First-principles data

We ran r2SCAN+D3(BJ) on ScBiSe2Cl2 (#8) and found that its volume is 28 Å³/atom. When Ti3Ru3IrRh2Al3 (#44) is calculated with DFT-PBEsol, the volume is 14 Å³/atom. We ran HSE03 on Ti3PtZn2 intermetallic (#99) and found that its volume is 16 Å³/atom. When InLa2Zn3Al4 (P-4m2) is calculated with PET-MAD-S 1.6 (machine-learned potential), the volume is 21 Å³/atom. When Pb3S2I2 (#12) is calculated with r2SCAN+SOC, the volume is 36 Å³/atom. When HfSe2Br2 (#12) is calculated with r2SCAN+D3(BJ), the volume is 27 Å³/atom. Experiment gives unstrained PdSb2 (Pa-3) a volume of 22.45 Å³/atom (diffraction). We ran DFT-HSE06 on PdSb2 (Pnnm) (-2.4% uniaxial strain along [010]) and found that its volume is 23 Å³/atom. Experimentally, HfSi2 (Cmcm) at ambient pressure has a volume of 16.23 Å³/atom (diffraction). When C49 hafnium disilicide (pressure: 8 GPa) is calculated with DFT-PBEsol, the volume is 15 Å³/atom.